DFT results

At the DFT-HSE06 level, YFe2P2 [#139] shows a V/N of 13.4 Å3/atom. According to DFT-PBEsol, Y3Ag4InS8 [#12] (remark: without LO-TO splitting) has a highest phonon wavenumber at q = 0 (without LO–TO splitting) of 373 1/cm. Measurements on unstrained BN (hexagonal, AA' stacking, P63/mmc) find a highest zone-centre phonon of 1367 cm⁻¹ (infrared spectroscopy). According to r2SCAN+D4, w-BN (+3.38% [1-100]/[11-20] shear strain) (remark: without LO-TO splitting) has a highest phonon wavenumber at q = 0 (without LO–TO splitting) of 1152 1/cm. At the DFT-r2SCAN level, ZnCd2Al2S6 [P1] (on the lattice of ZnCd2Al2Se6) shows a theoretical energy gap of 2.16 eV. According to EAM (force field), Ta2CuAgAl2 [#12] (remark: doubtful: it relaxed to a cell whose proportions differ from the given one's by over 8%) has a V/N of 16.4 Å3/atom. At the DFT-r2SCAN level, SrPb3Se4 [#65] shows a lowest zone-center optical phonon frequency (negative if imaginary) of 24.41 1/cm. According to DFT (LDA), ordered MgS0.25Te0.75 [#31] has an E_form of -1.00 eV atom⁻¹. At the DFT-r2SCAN level, LaAg2Al2 [#139] (6 GPa) shows a ΔV/V_0 of -6.268 %.